Simulation summary

| compound | symmetry | measured | theory | volume per atom [Å^3/atom] |
|---|---|---|---|---|
| Sn₂Ru | #140 | volume = 19.37 Å³/atom (diffraction) | DFT-PBEsol | 19.2 |